C4H7O3N (Pc): theory against experiment

### Volume
| source | value | notes |
|---|---|---|
| r²SCAN+rVV10 | 8.94 Å³/atom | calculated |
| lab | 9.25 Å³/atom | 120 K, diffraction |